DFT results

MnBi (P63/mmc), at 1.5 GPa by LDA → average volume per atom 20 Å³/atom; vs expt.: MnBi (P63/mmc) at ambient pressure: volume 24.50 Å³/atom (diffraction)
CoPdNi2 (R3m) by r²SCAN → DOS within ~0.2 eV of EF 1.102 states/eV per atom, mean Fermi speed 3.268 10⁵ m/s, spin polarization ratio near the Fermi energy -73.70 %, largest atomic spin magnetic moment 1.990 μB